Formula  Symmetry  Case  Functional  Remark  Result  experiment
HfSnTe4  I-4  -  PBE  -  direction-averaged hole mass mh (harmonic mean) 0.497 m_0  -
IrSi  Pm-3m  -  SevenNet-0 (machine-learned potential)  doubtful: the cell is unstable against strain in DFT  polycrystalline P-wave velocity 4.938 km s⁻¹; polycrystalline transverse sound velocity 1.489 km s⁻¹; Debye temperature ΘD from the average sound velocity 212.6 K  -
GeSi2O6  C2  -0.5% biaxial strain in the (001) plane  rigid-ion Morse (force field)  -  mean atomic volume 13.6 Å³/atom  -
Fe2CoNi  P2/m  +1% uniaxial strain along [010]  LDA  -  calculated bandgap 0.00 eV  -
Bi2O2Se  I4/mmm  -  HSEsol  -  calculated bandgap 1.08 eV  -
Ba2LaCu3O7  Pmmm  -  LDA+U  -  density of states within about 0.4 eV of the Fermi energy 0.399 states/eV per atom  -
BiVS4  P-6m2  +2.4% uniaxial strain along [1-100]  PBE+D3(BJ)  -  density of states within about 0.2 eV of the Fermi energy 0.760 states/eV per atom; spin polarization ratio near the Fermi energy -18.02 %; max. atomic spin moment ms 0.761 Bohr magnetons; strain energy per atom 2.925 meV atom⁻¹; uniaxial stress (tension positive) 1.861 GPa  -
AuAg2CuIn12  Pmm2  -  PBEsol  -  density of states within about 0.4 eV of the Fermi energy 0.348 states/eV per atom  -
Mn2PtNi5  P4/mmm  -  r2SCAN  -  density of states within about 0.2 eV of the Fermi energy 0.495 states/eV per atom; spin polarization ratio near the Fermi energy -25.00 %; max. atomic spin moment ms 3.716 Bohr magnetons  -
Cu2ZnSnSSe3  Cm  +3% biaxial strain in the (001) plane  PBEsol  -  strain energy per atom 8.174 meV atom⁻¹; average in-plane stress (tensile positive) 2.005 GPa  -
HfZrGe2O8  I-4  -  PBE  -  a-axis lattice constant 4.901 Å; c lattice constant 10.64 Å; theoretical density 7.054 g/cm³; ⟨dNN⟩ 1.853 Å  -
WMoS4  -  2D sheet, +4% biaxial strain in its plane  optB88-vdW  -  EA 5.01 eV  -
GaP  R-3m  -  GFN1-xTB (tight binding)  -  G_Hill 33.26 GPa; polycrystalline Young's modulus (Hill) 84.14 GPa; E − E(Pa-3) -18.65 meV atom⁻¹; Hill-averaged Poisson ratio 0.265; empirical Vickers hardness estimate 5.022 GPa; polycrystalline P-wave velocity 5.413 km s⁻¹  GaP (F-43m): shear modulus = 56.5 GPa, Young's modulus = 140 GPa, Poisson's ratio = 0.244 (isotropic average of measured elastic constants), longitudinal speed of sound = 6.32 km/s (298 K); GaP (sphalerite, F-43m): Knoop hardness = 945 kgf/mm² (25 g load)
Ge5SSe2Te2  P1  -  r2SCAN  -  direction-averaged hole mass mh (harmonic mean) 0.501 m_0; energy per atom referenced to the Cm-ordered phase with 0% unlike pairs -2.146 meV atom⁻¹  -
MgSiO3  Pbcn  -  LDA  -  longest Mg–neighbour distance in the first coordination sphere 2.264 Å  -
Sb4SeTe5  Cm  -  PBE+D3(BJ)  -  formation energy per atom -0.10 eV/atom  -
Ni4Ag5Sn3  P3m1  at 4.5 GPa  PET-OMat-S (machine-learned potential)  -  mean atomic volume 15.8 Å³/atom  -
Fe5Co3Pt2  P4/mmm  -  PBE  -  density of states within about 0.2 eV of the Fermi energy 0.671 states/eV per atom; spin polarization ratio near the Fermi energy -53.46 %; max. atomic spin moment ms 3.143 Bohr magnetons  -
Hf2ZrTiO8  Cmmm  -1.2% biaxial strain in the (010) plane  PBEsol  -  ε(0) 46.0  -
B2 ScPd  -  -  MACE-MPA-0 (machine-learned potential)  -  formation energy per atom -0.90 eV/atom  formation enthalpy = -179 kJ/mol, or -0.926 eV/atom
Sc2In3Al3N8  Cmm2  -  LDA  -  CBM effective mass 0.28 m_0  -
W2SeO9  P4/mmm  -  PW91  doubtful  density of states within about 0.4 eV of the Fermi energy 0.311 states/eV per atom  -
Ge2BiSb3Te8  R3m  +1.5% biaxial strain in the (0001) plane  optB88-vdW  -  mean atomic volume 33.9 Å³/atom  -
SnSi4Ge5  I-4  +1% uniaxial strain along [001]  GW (G0W0@PBE)  -  calculated direct band gap 1.474 eV  -